{"compound": "BiSr2SbO6", "space_group": "R-3", "method": "HSE", "magnetization M [μ_B/atom]": 0.00}
{"compound": "Be2SrN2", "space_group": "I4/mcm", "method": "HSE", "calculated Eg^dir [eV]": 3.18}
{"compound": "2H-MoS2", "space_group": "P63/mmc", "method": "HSE", "calculated band gap [eV]": 1.45}
{"compound": "lithium tetrachloroiodate (LiICl4)", "space_group": "P-1", "method": "r2SCAN+rVV10", "crystal density [g/cm³]": 3.10, "E_hull (compound itself excluded from the hull) [meV/atom]": 4, "cohesive energy [eV/atom]": 2.33}
{"compound": "tetragonal silicon disulfide", "method": "GGA-PBEsol", "cell volume per atom [Å³/atom]": 21.7, "experiment": "volume = 21.34 Å³/atom (diffraction)"}
{"compound": "NiSrSb", "space_group": "P6_3/mmc", "method": "r²SCAN", "cell volume per atom [Å³/atom]": 25.3}
{"compound": "LiMgCdIn", "space_group": "Pmn21", "method": "r²SCAN", "magnetization M [μ_B/atom]": 0.00}
{"compound": "PdIBr", "space_group": "P21", "method": "r2SCAN with spin-orbit coupling", "valence-band-edge valley splitting calculated with r²SCAN [meV]": 0.000}
{"compound": "MoNaO3F", "space_group": "P2_1/m", "method": "the Bethe-Salpeter equation (on r2SCAN's bands)", "S1 exciton binding energy (BSE) [eV]": 2.442, "first bright exciton energy above S1 [meV]": 994, "E(first non-dark singlet) − E(S1) [meV]": 0.000, "total oscillator strength density of the lowest-lying bright exciton [per nm³]": 2.08, "oscillator strength of the first bright exciton along its strongest polarization direction [per nm³]": 6.2, "exciton singlet–triplet splitting [meV]": 255.8}
{"compound": "Mo3Al4Zn4O16", "space_group": "P6_3mc", "method": "r²SCAN", "E_f [eV/atom]": -2.40}
{"compound": "antimony selenobromide (SbSeBr)", "space_group": "Pnma", "method": "rev-vdW-DF2", "crystal density [g/cm³]": 5.37, "E_hull (compound itself excluded from the hull) [meV/atom]": -39, "experiment": "density = 5.57 g/cm³ (298 K, X-ray)"}
{"compound": "Pt6BaKGe2", "space_group": "I4mm", "method": "r²SCAN", "cell volume per atom [Å³/atom]": 19.8}